When Sb substituting for As in Rb2SrCaAs2 (P-4m2) (1 in 8) is calculated with r2SCAN+D3(BJ), the calculated widest band gap in the vicinity of the Fermi level is 1.537 eV and the calculated HOMO-LUMO energy gap ΔEHL is 1.537 eV.
We ran DD-RSH-CAM on triclinic PtBr2I2 (P-1) and found that its calculated widest band gap in the vicinity of the Fermi level is 1.893 eV and its calculated HOMO-LUMO energy gap ΔEHL is 1.893 eV.
When rhombohedral La2YAlO6 (R-3) is calculated with DFT-PBEsol, the calculated widest band gap in the vicinity of the Fermi level is 4.339 eV and the calculated HOMO-LUMO energy gap ΔEHL is 4.339 eV.
When a neutral vacant tellurium site (Va_{Te}) (site 2 of 5) in monoclinic Mg2Cd3Te5 (Cm) (supercell of 30 atoms) is calculated with hybrid DFT (HSE06), the calculated widest band gap in the vicinity of the Fermi level is 2.226 eV and the calculated HOMO-LUMO energy gap ΔEHL is 2.226 eV. In experiments on Cd0.6Mg0.4Te (alloy, F-43m), the band gap is 2.35 eV (film, 5 K).
We ran DFT (r2SCAN) on boron on the silicon site (B_{Si}) (site 1 of 2) in α-SrSiO3 (C2/c) (on 1 of 6 sublattice sites) and found that its calculated widest band gap in the vicinity of the Fermi level is 4.036 eV and its calculated HOMO-LUMO energy gap ΔEHL is 1.179 eV.
We ran hybrid DFT (HSE06) on triclinic Ni2B2ClF9 (P1) (two widely spaced dopants) (remark: not the ground state) and found that its calculated widest band gap in the vicinity of the Fermi level is 4.817 eV, its calculated HOMO-LUMO energy gap ΔEHL is 4.817 eV, its net spin magnetic moment per cell is 8 μB and its largest single-site spin moment (m_max) is 1.799 μB.
When a neutral vacant cadmium site (Va_{Cd}) (site 4 of 4) in triclinic CdZnTe2 (P1) (supercell of 32 atoms) is calculated with hybrid DFT (HSE06), the calculated widest band gap in the vicinity of the Fermi level is 1.746 eV and the calculated HOMO-LUMO energy gap ΔEHL is 0.000 eV.
We ran hybrid DFT (HSE06) on cadmium on the sodium site (Cd_{Na}) in trigonal NaBaGaF6 (P312) (on 1 of 6 sublattice sites) and found that its calculated widest band gap in the vicinity of the Fermi level is 5.815 eV, its calculated HOMO-LUMO energy gap ΔEHL is 1.278 eV, its net spin magnetic moment per cell is 1 μB and its largest single-site spin moment (m_max) is 0.305 μB.
When aluminum on the silicon site (Al_{Si}) (site 4 of 6) in monoclinic Si6Ge5Sn (Pm) (on 1 of 24 sublattice sites) is calculated with optPBE-vdW, the calculated widest band gap in the vicinity of the Fermi level is 0.383 eV and the calculated HOMO-LUMO energy gap ΔEHL is 0.000 eV.
When sulfur on the oxygen site (S_{O}) (site 1 of 2) in orthorhombic LuH2O2Cl (Pnma) (on 1 of 16 sublattice sites) is calculated with DD-RSH-CAM, the calculated widest band gap in the vicinity of the Fermi level is 7.213 eV and the calculated HOMO-LUMO energy gap ΔEHL is 7.213 eV.
When carbon on the germanium site (C_{Ge}) in monoclinic GeSi7 (P2/c) (on 1 of 4 sublattice sites) is calculated with hybrid DFT (HSE06), the calculated widest band gap in the vicinity of the Fermi level is 1.089 eV and the calculated HOMO-LUMO energy gap ΔEHL is 1.089 eV.
When Cs5HBr4 (Fmmm) is calculated with DD-r2SCANH, the calculated widest band gap in the vicinity of the Fermi level is 5.471 eV and the calculated HOMO-LUMO energy gap ΔEHL is 5.471 eV.